{"formula": "monoclinic Eu1 F7 Hf1", "sg": "P21, No. 4", "xc": "r²SCAN+rVV10", "cell volume per atom [Å³/atom]": 15.6}
{"formula": "(01-14)-oriented trigonal Cu1 Ga2 Sc3 surface", "sg": "P-3m1, No. 164", "xc": "r2SCAN", "E_vac − EF [eV]": 3.93}
{"formula": "(100)-oriented tetragonal Ge1 Hg2 Se4 surface", "sg": "I-4, No. 82", "xc": "r²SCAN+rVV10", "surface energy [J m⁻²]": 0.56}
{"formula": "alpha-tin monosulfide", "xc": "r²SCAN+rVV10", "barrier height for layer gliding [meV/Å²]": 9.85, "interlayer sliding barrier (at the harder gap if there are two) [meV/Å²]": 9.85}
{"formula": "zircon lutetium orthovanadate", "xc": "r2SCAN", "modulus of elasticity in shear [GPa]": 58, "E [GPa]": 155}
{"formula": "D8₈ Mn5Si3", "xc": "r2SCAN", "calculated density [g/cc]": 5.90, "energy relative to competing phases [meV/atom]": -61, "cohesive energy [eV atom⁻¹]": 4.14, "electronic DOS g(EF) [per eV per atom]": 0.35, "lab value": "density = 6.01 g/cm³ (hexagonal)"}
{"formula": "monoclinic Co2 Ni5", "sg": "C2/m, No. 12", "xc": "r2SCAN", "maximum atomic magnetic moment μ_max [μ_B]": 2.04, "magnetisation μ0M [T]": 1.16, "Fermi-level spin polarization magnitude [%]": 68, "E(lowest non-FM order) − E(FM) [meV per magnetic atom]": 78}
{"formula": "tetragonal B2 Hf2 Mn1", "sg": "P4/mbm, No. 127", "xc": "r2SCAN", "calculated density [g/cc]": 11.71, "energy relative to competing phases [meV/atom]": 59, "cohesive energy [eV atom⁻¹]": 6.33, "electronic DOS g(EF) [per eV per atom]": 0.28}
{"formula": "Ge2AsS2", "sg": "C2/m", "xc": "rev-vdW-DF2", "cell volume per atom [Å³/atom]": 24.0}
{"formula": "(10-1)-oriented triclinic Ti1 V5 surface", "sg": "P-1, No. 2", "xc": "PBEsol", "E_vac − EF [eV]": 3.95}
{"formula": "monoclinic cesium tetratitanate", "sg": "C2/m, No. 12", "xc": "HSE06", "net spin moment [Bohr magnetons per atom]": 0.00}
{"formula": "orthorhombic Cs2 Te2", "sg": "Pbam, No. 55", "xc": "r2SCAN", "formation enthalpy [eV atom⁻¹]": -1.08}
{"formula": "Ca4Ti4O11", "sg": "P1", "xc": "r2SCAN", "maximum atomic magnetic moment μ_max [μ_B]": 0.30, "magnetisation μ0M [T]": 0.10, "Fermi-level spin polarization magnitude [%]": 75, "E(lowest non-FM order) − E(FM) [meV per magnetic atom]": 20}
{"formula": "monoclinic As4 Ca3 Pd7", "sg": "C2/m, No. 12", "xc": "r2SCAN", "formation enthalpy [eV atom⁻¹]": -0.82}
{"formula": "Sr3Ga2O6", "sg": "P21/c", "case": "(010) surface", "xc": "r2SCAN", "surface energy [J m⁻²]": 0.79}
{"formula": "B2 ZrRu", "sg": "Pm-3m, No. 221", "xc": "r²SCAN+DMFT at 600 K with a fixed double counting, paramagnetic", "paramagnetic DMFT band gap [eV]": 0.0, "effective mass enhancement from dynamical mean-field theory": 1.00, "DMFT-calculated electronic heat capacity coefficient per f.u. [mJ/(mol K²)]": 1.3, "instantaneous on-site magnetic moment m_inst (DMFT) [μ_B]": 1.439, "local magnetic moment at long times in dynamical mean-field theory [μ_B]": 0.00}
{"formula": "Ca3C3Br2", "sg": "Cmcm", "xc": "r2SCAN", "modulus of elasticity in shear [GPa]": 27, "E [GPa]": 71}
{"formula": "monoclinic C3 O2 Ti6", "sg": "C2/m, No. 12", "xc": "r²SCAN+DMFT at 600 K with a fixed double counting, paramagnetic", "paramagnetic DMFT band gap [eV]": 0.0, "effective mass enhancement from dynamical mean-field theory": 1.15, "DMFT-calculated electronic heat capacity coefficient per f.u. [mJ/(mol K²)]": 9.4, "instantaneous on-site magnetic moment m_inst (DMFT) [μ_B]": 1.516, "local magnetic moment at long times in dynamical mean-field theory [μ_B]": 0.08}
{"formula": "rhombohedral O9 Ra3 Y4", "sg": "R32, No. 155", "xc": "r²SCAN+rVV10", "bulk modulus B [GPa]": 110}
{"formula": "orthorhombic phosphorus oxybromide", "sg": "Pnma, No. 62", "xc": "G0W0@r²SCAN (with r²SCAN's spin-orbit coupling added)", "calculated direct bandgap Eg,dir (G0W0 with SOC) [eV]": 6.30, "calculated offset of the smallest direct gap above the band gap in G0W0 with SOC [eV]": 0.07}
{"formula": "rhombohedral Cs1 Er1 Se2", "sg": "R-3m, No. 166", "xc": "G0W0@r²SCAN", "remark": "4f levels left out", "minimum direct G0W0 band gap (r2SCAN starting point) [eV]": 4.09, "G₀W₀/r²SCAN gap difference Eg(direct) − Eg(fundamental) [eV]": 0.76}
{"formula": "K2LiMnH6", "sg": "Fm-3m", "xc": "r2SCAN", "calculated density [g/cc]": 1.98, "energy relative to competing phases [meV/atom]": 47, "cohesive energy [eV atom⁻¹]": 2.30, "electronic DOS g(EF) [per eV per atom]": 0.13}
{"formula": "LiNi3AlO5", "sg": "C2/m", "xc": "HSE06 fit to orders, Monte Carlo", "remark": "classical, and 349 K with the quantum factor", "T_N from exchange constants fitted to HSE06 energies of spin configurations [K]": 174}
{"formula": "orthorhombic In1 Li6 Rh1", "sg": "Amm2, No. 38", "xc": "r2SCAN", "formation enthalpy [eV atom⁻¹]": -0.17}
{"formula": "rhombohedral Fe1 Ta1", "sg": "R-3m, No. 166", "xc": "r2SCAN", "net spin moment [Bohr magnetons per atom]": 0.00}
{"formula": "tetragonal B2 Ca1 Co2", "sg": "I4/mmm, No. 139", "case": "double counting: fixed, bands: r2scan, kelvin: 600", "xc": "r²SCAN+DMFT at 600 K with a fixed double counting, paramagnetic", "paramagnetic DMFT band gap [eV]": 0.0, "effective mass enhancement from dynamical mean-field theory": 1.14, "DMFT-calculated electronic heat capacity coefficient per f.u. [mJ/(mol K²)]": 1.7, "largest long-time local moment (z component, paramagnetic DMFT) [μ_B]": 0.00, "maximum instantaneous local moment along a single axis (DMFT) [μ_B]": 1.35}
{"formula": "Ba2Mg3H10", "sg": "C2/m", "xc": "r2SCAN", "calculated density [g/cc]": 3.12, "energy relative to competing phases [meV/atom]": -2, "cohesive energy [eV atom⁻¹]": 2.64}
{"formula": "TiPdGe", "sg": "F-43m", "xc": "HSE06", "cell volume per atom [Å³/atom]": 17.1, "lab value": "TiPdGe (P-62m): volume = 15.52 Å³/atom (293 K, diffraction)"}
{"formula": "tetragonal Ag1 In3 Sb2 Te2", "sg": "P-4m2, No. 115", "xc": "r2SCAN", "formation enthalpy [eV atom⁻¹]": -0.30}
{"formula": "orthorhombic Ca1 O4 V2", "sg": "Pnma, No. 62", "xc": "r²SCAN+rVV10", "cell volume per atom [Å³/atom]": 10.4, "lab value": "volume = 10.54 Å³/atom (diffraction)"}
{"formula": "YbCuW2O8", "sg": "P2/c", "xc": "r²SCAN+U", "formation enthalpy [eV atom⁻¹]": -2.33}
{"formula": "PdP2", "sg": "C2/c", "xc": "r2SCAN", "formation enthalpy [eV atom⁻¹]": -0.50}